Within rVV10, K3CdB5O10 (space group P21/c) is found to have a unit-cell edge length a of 7.527 angstrom, a cell length b of 18.827 angstrom, a unit cell dimension c of 8.431 angstrom and an interaxial angle β of 120.23 °. ReO3-type scandium fluoride was studied in BEEF-vdW, where its unit-cell edge length a equals 4.085 angstrom. In the lab, ScF3 (Pm-3m) shows a = 4.016 Å (single crystal, 300 K, synchrotron X-ray diffraction). Within PBE0, L12 Pt3Er is found to have a unit-cell edge length a of 4.060 angstrom. When it is measured, a = 4.05 Å (ordered Cu3Au type). Within revPBE, K2Zn(CN)4 (space group Fd-3m) is found to have a unit-cell edge length a of 12.966 angstrom. In the lab, it shows a = 12.57 Å (H1_1 (spinel type), diffraction). Within r2SCAN+D4, millerite (nickel(II) sulfide) (space group R3m, rhombohedral) is found to have a unit-cell edge length a of 9.467 angstrom and a unit cell dimension c of 3.119 angstrom. In experiments on it, a = 9.616, c = 3.152 Å (millerite, 298 K, X-ray diffraction). calcite-type iron borate was studied in r2SCAN0, where its unit-cell edge length a equals 4.599 angstrom and its unit cell dimension c equals 14.431 angstrom. When FeBO3 (R-3c) is measured, a = 4.626, c = 14.496 Å (calcite structure). B31 rhodium germanide was studied in BEEF-vdW, where its unit-cell edge length a equals 5.751 angstrom, its cell length b equals 3.333 angstrom and its unit cell dimension c equals 6.545 angstrom. Experimentally, it has a = 5.704, b = 3.215, c = 6.504 Å (orthorhombic MnP-type, Pnma setting, single crystal X-ray diffraction, on the paper's own axes). Within PBE+D3, PbFeO(BO3) (space group Pnma) (remark: D3 may have made this false) is found to have a unit-cell edge length a of 6.642 angstrom, a cell length b of 5.946 angstrom and a unit cell dimension c of 8.770 angstrom. In the lab, it shows a = 7.009, b = 5.941, c = 8.334 Å (X-ray diffraction, on the paper's own axes). Within r2SCAN+D3, CuBaTeF (space group P4/nmm, tetragonal) is found to have a unit-cell edge length a of 4.400 angstrom and a unit cell dimension c of 9.321 angstrom. When CuBaTeF (P4/nmm) is measured, a = 4.43, c = 9.371 Å (cell quoted from ICSD entry 245624). Within optB88-vdW, chiolite (Al3Na5F14) is found to have a unit-cell edge length a of 7.011 angstrom and a unit cell dimension c of 10.439 angstrom. Experimentally, Al3Na5F14 (P4/mnc) has a = 7, c = 10.39 Å (chiolite, powder, 298 K, X-ray diffraction). Within PBE0, zinc-blende InAs (space group F-43m) is found to have a unit-cell edge length a of 6.101 angstrom. Experiment gives it a = 6.06 Å (unstrained). Within BLYP, La3Si2 (space group P4/mbm) is found to have a unit-cell edge length a of 8.069 angstrom and a unit cell dimension c of 4.552 angstrom. Experimentally, it has a = 7.87, c = 4.5 Å. ZrGeTe4 (space group Cmc21, orthorhombic) was studied in vdW-DF3-opt2, where its unit-cell edge length a equals 3.992 angstrom, its cell length b equals 15.976 angstrom and its unit cell dimension c equals 11.036 angstrom. As measured, ZrGeTe4 (Cmc21) has a = 3.979, b = 15.93, c = 10.996 Å (150 K, diffraction, on the paper's own axes). Within MS2, V5Ge3 (space group I4/mcm, tetragonal) is found to have a unit-cell edge length a of 9.524 angstrom and a unit cell dimension c of 4.784 angstrom. Experiment gives it a = 9.55, c = 4.83 Å (W5Si3 type). Within DFT (PBE), tetragonal strontium carbide (space group I4/mmm, tetragonal) is found to have a unit-cell edge length a of 4.124 angstrom and a unit cell dimension c of 6.807 angstrom. Experiment gives it a = 4.11, c = 6.68 Å (tetragonal). L21 SnNiCu2 was studied in MS2, where its unit-cell edge length a equals 5.991 angstrom. In experiments on it, a = 5.966 Å. Within revTPSS, NiLa3 (space group Pnma, orthorhombic) is found to have a unit-cell edge length a of 7.079 angstrom, a cell length b of 10.069 angstrom and a unit cell dimension c of 6.503 angstrom. Within PBE0, Co2B (dicobalt boride) (space group I4/mcm, tetragonal) is found to have a unit-cell edge length a of 4.908 angstrom and a unit cell dimension c of 4.310 angstrom. In the lab, it shows a = 5.01, c = 4.21 Å (CuAl2 type (C16)). Within DFT (r2SCAN), Cu2PbO2 (space group C2/c, monoclinic) is found to have a unit-cell edge length a of 8.128 angstrom, a cell length b of 8.379 angstrom, a unit cell dimension c of 6.025 angstrom and an interaxial angle β of 132.58 °. Measurements on Cu2PbO2 (C2/c) find a = 8.223, b = 8.289, c = 6.015 Å (diffraction, on the paper's own axes). Ag3PO4 (silver phosphate) (space group P-43n, cubic) was studied in hybrid DFT (HSE06), where its unit-cell edge length a equals 6.067 angstrom. Experiment gives it a = 6.004 Å (diffraction structure determination). tetragonal pentamolybdenum trisilicide (space group I4/mcm, tetragonal) was studied in DFT (PBE), where its unit-cell edge length a equals 9.687 angstrom and its unit cell dimension c equals 4.916 angstrom. In the lab, it shows a = 9.642, c = 4.909 Å. Within r2SCAN+rVV10, Ru4CeP12 (space group Im-3, cubic) is found to have a unit-cell edge length a of 8.048 angstrom. In experiments on it, a = 8.038 Å (filled skutterudite). chalcostibite CuSbS2 (space group Pnma) was studied in DFT (r2SCAN), where its unit-cell edge length a equals 6.087 angstrom, its cell length b equals 3.795 angstrom and its unit cell dimension c equals 14.568 angstrom. As measured, it has a = 6.016, b = 3.797, c = 14.499 Å (diffraction, on the paper's own axes). Pb7Bi4Se13 (space group C2/m) was studied in HSEsol, where its unit-cell edge length a equals 13.978 angstrom, its cell length b equals 4.196 angstrom, its unit cell dimension c equals 23.470 angstrom and its interaxial angle β equals 96.71 °. In the lab, it shows a = 13.991, b = 4.262, c = 23.432 Å (300 K, on the paper's own axes).